Calculated properties

ditantalum pentoxide (Pmm2, No. 25), +1% uniaxial strain along [001]
functional: mBJ
calculated smallest direct gap: 4.027 eV
observed: unstrained Ta2O5 (Amm2): band gap = 4.0 eV (powder, diffuse reflectance)

Bi1 Sb3 Se1 Te5 (R3m, No. 160), -1.5% uniaxial strain along [1-100]
functional: PBE+D3(BJ)
lattice constant a: 4.218 Å
lattice constant c: 59.56 Å
density: 6.945 g/cm³
mean distance to the nearest neighbour: 2.998 Å
shortest distance from Sb to its first shell of neighbours: 2.828 Å
longest distance from Sb to its first shell of neighbours: 3.165 Å